fourfold O beside Sn and Nb in Y2O3 at Δμ(O) = −3 eV | VASP (PBEsol, Makov-Payne) (remark: Fermi level 2 eV below the conduction edge) | E^f -0.180 eV
KAuF6 (space group R-3m) | r2SCAN+rVV10 | cell volume per atom 14.5 A^3/atom [experimental value: volume = 14.83 Å³/atom (diffraction)]